According to r2SCAN, Ni<sub>2</sub>Co<sub>3</sub>Si<sub>10</sub> (C2/m) has an atomic volume of 12.6 A^3/atom.
When Si3N4 (amorphous) is measured, the band gap is 5.0 eV (298 K). At the HSE06@PBE level, beta-silicon nitride (P63 before optimization) shows a calculated E<sub>gap</sub> of 5.68 eV.
As measured, TiB2 (P6/mmm) at ambient pressure has a volume of 8.55 Å³/atom (diffraction). At the CHGNet 0.3.0 (machine-learned potential) level, AlB2-type titanium diboride (under 4 GPa) shows an atomic volume of 8.4 A^3/atom.
According to PBEsol, CuNiCo (C2) has a min. Co–1NN distance of 2.425 Å and a first-shell Co bond distance (max.) of 2.513 Å.